Simulation summary

* In₂Te₅ in C2/m: HSE computed smallest direct gap 1.59 eV, computed energy gap including spin-orbit interaction 1.08 eV
* SnCaGeO₅ in C2/c: HSE computed smallest direct gap 4.53 eV, computed energy gap including spin-orbit interaction 4.53 eV
* tetragonal inverse spinel SnMg₂O₄: HSE computed smallest direct gap 4.86 eV
* Ca₂Si₅N₈ in Cc: HSE computed smallest direct gap 4.89 eV, crystal density 3.07 g cm⁻³, energy relative to competing phases -44 meV/atom
* CdPo in F4̄3m: HSE computed smallest direct gap 0.14 eV
* Sr4SiN4 in P-1: HSE computed smallest direct gap 2.13 eV, computed energy gap including spin-orbit interaction 2.02 eV
* NaHoHf2O6 in Imm2: HSE (remark: 4f levels left out) computed smallest direct gap 6.07 eV
* metamunirite (VNaO₃): HSE computed smallest direct gap 4.75 eV; vs experiment: VNaO3 (C2/c): band gap 3.1 eV (powder, 295 K, diffuse reflectance)
* tetragonal zircon VBiO₄ in I4₁/amd: HSE computed smallest direct gap 3.74 eV, computed energy gap including spin-orbit interaction 3.47 eV
* Ga₂GeSe in I4̄2d: HSE06+D3 computed smallest direct gap 1.38 eV, computed energy gap including spin-orbit interaction 1.27 eV, crystal density 5.24 g cm⁻³, energy relative to competing phases 10 meV/atom
* Ti₅Cs₂O₁₁ in C2/m: r²SCAN computed smallest direct gap 3.48 eV
* TlBiO3 in R3c: HSE computed smallest direct gap 2.78 eV
* La2N2S in C2/c: HSE computed smallest direct gap 1.38 eV, computed energy gap including spin-orbit interaction 1.25 eV
* wurtzite-derived MoZn₃N₄: HSE computed smallest direct gap 3.55 eV, computed energy gap including spin-orbit interaction 3.28 eV
* V₃GaO₉ in C2/c: HSE computed smallest direct gap 4.14 eV, crystal density 3.08 g cm⁻³, energy relative to competing phases -20 meV/atom
* NiZnGe₂O₆ in C2/c: HSE computed smallest direct gap 3.77 eV, crystal density 5.47 g cm⁻³, energy relative to competing phases 43 meV/atom
* TlPd3O4 in Fm-3m: HSE computed smallest direct gap 2.73 eV, computed energy gap including spin-orbit interaction 1.97 eV
* ZnRu2O6 in P42/mnm: r²SCAN computed smallest direct gap 0.33 eV
* GeAsSe in P222₁: HSE computed smallest direct gap 2.24 eV
* Al₂MnSi in P4₂nm: r²SCAN computed smallest direct gap 0.66 eV
* Al₃BN₄ in Cm: HSE computed smallest direct gap 5.31 eV
* Tb₂BaO₄ in Pnma: HSE (remark: 4f levels left out) computed smallest direct gap 4.72 eV
* InAsS₄ in I4̄: HSE computed smallest direct gap 3.37 eV, computed energy gap including spin-orbit interaction 3.04 eV
* Bi₄Se₃S₃ in Pmc2₁: HSE computed smallest direct gap 1.68 eV
* Zn₄MgO₅ in P3m1: HSE computed smallest direct gap 2.75 eV; vs experiment: Zn0.8Mg0.2O (alloy, Fm-3m): smallest direct gap 4.73 eV (film, abstract says band gap)
* Ag₂S₂O₇ in P1̄: HSE computed smallest direct gap 4.71 eV
* Sr2CuF6 in Cmce: HSE computed smallest direct gap 5.95 eV, computed energy gap including spin-orbit interaction 5.54 eV
* Sm2Si2O7 in P21/c: HSE (remark: 4f levels left out) computed smallest direct gap 6.50 eV
* AlGeTe₃ in P3̄1m: HSE computed smallest direct gap 1.78 eV, computed energy gap including spin-orbit interaction 1.39 eV
* monoclinic Sc₂O₃: HSE computed smallest direct gap 5.52 eV; vs experiment: Sc2O3 (Ia-3): optical gap 5.65 eV (polycrystal, Tauc analysis of the UV absorption edge)
* CdAl4Sb4S in Imm2: HSE computed smallest direct gap 1.75 eV, computed energy gap including spin-orbit interaction 1.63 eV
* SnAu₂HgTe₂Se₂ in C2: HSE06+D3 computed smallest direct gap 1.72 eV, computed energy gap including spin-orbit interaction 1.39 eV, crystal density 8.48 g cm⁻³, energy relative to competing phases 122 meV/atom